## Ti4As3 (I-43d, #220), neutral Ti self-interstitial (Ti_i), 28-atom cell
rMS-RPBEl results
density of states within about 0.4 eV of the Fermi energy: 0.684 states/eV per atom

## Ca5Cu2Cd (I4/mcm, #140), neutral Cu-site vacancy (V_Cu), 32-atom cell
hybrid DFT (HSE06) results
density of states within about 0.4 eV of the Fermi energy: 0.598 states/eV per atom

## GdMnSi (P4/nmm, #129)
DFT (PBEsol) results
magnetic moment: 3.07 μB/atom
lab value: saturation moment per atom 1.667 μB (magnetisation)

## SrCa3Pt (Pm-3m)
MACE-MPA-0 (machine-learned potential) results
formation energy per atom: -0.47 eV/atom

## Co5Ga6 (Immm, #71)
SOGGA results
remark: doubtful: it includes the strain energy of another functional's geometry
formation energy per atom: -0.37 eV/atom

## (010)-oriented SnSiGe2 surface (Imm2, #44), 13.6 Å film, hydrogen-capped
r2SCAN+rVV10 results
conduction band minimum below the vacuum level: 4.16 eV

## VTlF2, film, in (11-20) orientation,, about 10 Å thick (on the ordered crystal's own axes), with Al for the outermost Tl
DFT (PBEsol) results
WF: 3.33 eV

## Y2IrSi2 (C2/m), Ni substituting for Si (next to 1 Ir, 1 Si and 7 Y), 1 in 12
DFT (r2SCAN) results
remark: doubtful: the average over energy may be far from the value at the Fermi level itself, and can even change the other way
density of states within about 0.4 eV of the Fermi energy: 0.540 states/eV per atom

## Sr3ZnTaNbO9 (P3m1, #156)
DFT (r2SCAN) results
average electron effective mass: 0.85 m_e

## BaRh2Ge2 (I4/mmm, #139)
hybrid DFT (HSE06) results
density of states within about 0.4 eV of the Fermi energy: 0.226 states/eV per atom

## MgGa6Al (P4/mmm, #123), neutral Al-site vacancy (V_Al), 32-atom cell
DFT (r2SCAN) results
average outward displacement of the defect's nearest neighbors: -0.083 Å
largest atomic shift in the host crystal: 0.110 Å

## (110)-oriented SrNiIn4 surface (Cmcm, #63), 4.3 Å film
r2SCAN+rVV10 results
γ_surf: 0.99 J m-2

## TaAl (P6_3/mmc, #194), neutral Ta self-interstitial (Ta_i), 36-atom cell, Ta-rich
DFT (PBEsol) results
remark: doubtful
formation energy E_f: 3.89 eV

## Pt2Se3Te (Pm, #6), 2D sheet, 1 layer
HSE06+D3(BJ) results
remark: doubtful: this k-mesh is coarse for a metal
conduction band minimum below the vacuum level: 3.92 eV

## (100)-oriented YAu4 surface (C2/m, #12), 10.0 Å film
DFT (LDA) results
WF: 4.79 eV

## SrCu2Si2 (I4/mmm, #139)
DFT (r2SCAN) results
density of states within about 0.2 eV of the Fermi energy: 0.307 states/eV per atom